Simulation summary

FeIr [R-3m], -3% biaxial strain in the (0001) plane by PBEsol => lattice constant a 2.572 Å, lattice constant c 12.79 Å, density 16.87 g/cm³, mean distance to the nearest neighbour 2.572 Å, shortest distance from Fe to its first shell of neighbours 2.572 Å, longest distance from Fe to its first shell of neighbours 2.598 Å
Pb3MgO4 [I4mm], +0.75% (001) biaxial strain by rev-vdW-DF2 => lattice constant a 5.736 Å, lattice constant c 9.482 Å, density 7.558 g/cm³, mean distance to the nearest neighbour 2.143 Å, shortest distance from Pb to its first shell of neighbours 2.348 Å, longest distance from Pb to its first shell of neighbours 2.356 Å
GaAlAsP [Pm], -4.5% uniaxial strain along [010] by PBEsol => lattice constant a 5.673 Å, lattice constant b 3.756 Å, lattice constant c 7.876 Å, density 4.009 g/cm³, mean distance to the nearest neighbour 2.369 Å, shortest distance from As to its first shell of neighbours 2.405 Å
PtMnTe2 [P-3m1] by PBE => lattice constant a 4.311 Å, lattice constant c 5.541 Å, density 9.408 g/cm³, mean distance to the nearest neighbour 2.801 Å
HfS2, 2D slab by r2SCAN => lattice constant a 3.649 Å, mean distance to the nearest neighbour 2.548 Å, height between the outermost atoms 2.866 Å
mitrofanovite Pt3Te4, +1.6% (0001) biaxial strain by PBE+D3(BJ) => lattice constant a 4.069 Å, lattice constant c 34.19 Å, density 11.13 g/cm³, mean distance to the nearest neighbour 2.665 Å, shortest distance from Te to its first shell of neighbours 2.633 Å, longest distance from Te to its first shell of neighbours 2.708 Å; vs experimental value: unstrained Pt3Te4 (R-3m): a = 3.988, c = 35.39 Å (diffraction)
GaB12C2 [R-3m], +1.2% axial strain in the [0001] direction by PBEsol => lattice constant a 5.622 Å, lattice constant c 12.93 Å, density 3.145 g/cm³, mean distance to the nearest neighbour 1.692 Å, shortest distance from B to its first shell of neighbours 1.583 Å, longest distance from B to its first shell of neighbours 1.886 Å
AlNbTiC [P-3m1] by PBEsol => lattice constant a 3.063 Å, lattice constant c 13.77 Å, density 5.335 g/cm³, mean distance to the nearest neighbour 2.313 Å, shortest distance from Ti to its first shell of neighbours 2.101 Å, longest distance from Ti to its first shell of neighbours 2.101 Å
In6PAs4Sb [R3] by PBE => lattice constant a 7.605 Å, lattice constant c 21.64 Å, density 5.244 g/cm³, mean distance to the nearest neighbour 2.659 Å
Cr3Zr4N7 [C2/m] by PBEsol => lattice constant a 9.681 Å, lattice constant b 4.443 Å, lattice constant c 6.978 Å, density 6.927 g/cm³, mean distance to the nearest neighbour 2.119 Å, β of the conventional cell 98.57 °
emplectite (BiCuS2) by PBE => lattice constant a 6.284 Å, lattice constant b 3.949 Å, lattice constant c 14.43 Å, density 6.243 g/cm³, mean distance to the nearest neighbour 2.386 Å, shortest distance from S to its first shell of neighbours 2.294 Å; vs experimental value: a = 6.134, b = 3.911, c = 14.548 Å (diffraction, on the paper's own axes), density 6.38 g/cm³ (emplectite, 298 K)
AlGaBN3 [P3m1] by rev-vdW-DF2 => lattice constant a 3.004 Å, lattice constant c 20.90 Å, density 3.040 g/cm³, mean distance to the nearest neighbour 1.735 Å
NaKGeAs2 [Ima2], -1.5% (001) biaxial strain by PBE => lattice constant a 6.550 Å, lattice constant b 6.698 Å, lattice constant c 13.10 Å, density 3.289 g/cm³, mean distance to the nearest neighbour 2.782 Å, shortest distance from As to its first shell of neighbours 2.477 Å
CdPtC2 [P4/nmm], under 15 GPa pressure by PBE => lattice constant a 3.790 Å, density 10.99 g/cm³, mean distance to the nearest neighbour 1.752 Å, change in volume -9.613 %
Fe3Co2Ni [Cmmm], +1% biaxial strain in the (001) plane by PBE => lattice constant a 3.935 Å, lattice constant b 11.81 Å, lattice constant c 2.969 Å, density 8.279 g/cm³, mean distance to the nearest neighbour 2.456 Å, shortest distance from Ni to its first shell of neighbours 2.465 Å
Cr2Mo4CN5 [P3m1], -3.6% (0001) biaxial strain by PBEsol => lattice constant a 2.693 Å, lattice constant c 16.78 Å, density 8.979 g/cm³, mean distance to the nearest neighbour 2.074 Å, shortest distance from Cr to its first shell of neighbours 1.988 Å, longest distance from Cr to its first shell of neighbours 2.015 Å
MoW7 [P-4m2], -3% axial strain in the [110] direction by r2SCAN => lattice constant a 5.033 Å, lattice constant c 5.060 Å, density 17.93 g/cm³, mean distance to the nearest neighbour 2.579 Å, shortest distance from W to its first shell of neighbours 2.516 Å, longest distance from W to its first shell of neighbours 3.133 Å
TiHfSr3O7 [I4mm], +2% (110) biaxial strain by r2SCAN => lattice constant a 4.032 Å, lattice constant c 20.99 Å, density 5.854 g/cm³, mean distance to the nearest neighbour 2.158 Å, shortest distance from Hf to its first shell of neighbours 2.016 Å, longest distance from Hf to its first shell of neighbours 2.126 Å
WSeTe [Pnnm] by rev-vdW-DF2 => lattice constant a 5.890 Å, lattice constant b 13.77 Å, lattice constant c 3.417 Å, density 9.354 g/cm³, mean distance to the nearest neighbour 2.608 Å
β-PbO [Pbcm], initial space group: Pbcm by rev-vdW-DF2 => lattice constant a 5.941 Å, lattice constant b 5.527 Å, lattice constant c 4.786 Å, density 9.434 g/cm³, mean distance to the nearest neighbour 2.258 Å, shortest distance from Pb to another atom 2.258 Å; vs experimental value: a = 5.489, b = 5.891, c = 4.775 Å (diffraction, on the paper's own axes), density 9.6 g/cm³ (β, orthorhombic (massicot))
MoWTe4 [P-3m1], +1.5% (0001) biaxial strain by rev-vdW-DF2 => lattice constant a 3.588 Å, lattice constant c 27.94 Å, density 8.427 g/cm³, mean distance to the nearest neighbour 2.744 Å, shortest distance from W to its first shell of neighbours 2.746 Å, longest distance from W to its first shell of neighbours 2.746 Å
Zr2Hf3N5 [C2/m], +4.5% (001) biaxial strain by PBE => lattice constant a 11.18 Å, lattice constant b 3.363 Å, lattice constant c 7.795 Å, density 10.38 g/cm³, mean distance to the nearest neighbour 2.251 Å, shortest distance from Hf to its first shell of neighbours 2.234 Å
NbTaP2 [Imm2], +0.5% (001) biaxial strain by r2SCAN => lattice constant a 3.343 Å, lattice constant b 3.347 Å, lattice constant c 34.19 Å, density 8.745 g/cm³, mean distance to the nearest neighbour 2.535 Å, shortest distance from Nb to its first shell of neighbours 2.538 Å
TiSnPb2O6 [P4/mmm] by PBE => lattice constant a 5.709 Å, lattice constant c 4.065 Å, density 8.485 g/cm³, mean distance to the nearest neighbour 2.164 Å